PBEsol gives orthorhombic AgAuBr2Cl4Cs2 (space group Fmmm) a calculated E_gap of 0.5 eV.
Experiment gives TiCo2Sn (Fm-3m) an ordered moment of 1.03 μB (for Co, Moment per Co). v2-sregTM predicts that TiCo2Sn (space group P4/mmm) has a DOS within ~0.2 eV of E_F of 0.249 states/eV per atom, a mean carrier speed at the Fermi energy of 4.242 10⁵ m/s, a spin polarization near the Fermi level of 58.59 % and a max. atomic spin moment m_s of 1.091 Bohr magnetons.
PBEsol predicts that a neutral Cu interstitial in KHO (space group P21/c) (24-atom cell, from the pure elements) (remark: doubtful: the cell isn't fully relaxed) has an E_form of 3.7 eV.
GAM gives In substituting for Ga in ScCu9Ga2 (space group R-3m) (1 in 8) (remark: doubtful: it includes the strain energy of another functional's geometry) a substitution energy of 0.2 eV.
BEEF-vdW predicts that a Cl-on-Br substitution (Cl(Br)) (site 2 of 2) in monoclinic Br2CaH2O2Pb (space group Cm) (1 in 8) (remark: doubtful: it includes the strain energy of another functional's geometry) has a substitution energy of -0.3 eV.
PET-MAD-S 1.6+D3(BJ) (machine-learned potential) predicts that a Zn-on-Al substitution (Zn(Al)) in rhombohedral AlBNP (space group R3m) (1 in 13) has a substitution energy of 1.6 eV.
optPBE-vdW predicts that a neutral Ni-on-Sb antisite (Ni(Sb)) in trigonal NiSb2Ti3Zr3 (space group P31m) (27-atom cell) has a DOS within ~0.4 eV of E_F of 1.157 states/eV per atom.
HSE06 gives the monoclinic FrPbSb (010) surface (space group C2/m) (9.2 Å film) a calculated E_gap of 0.2 eV.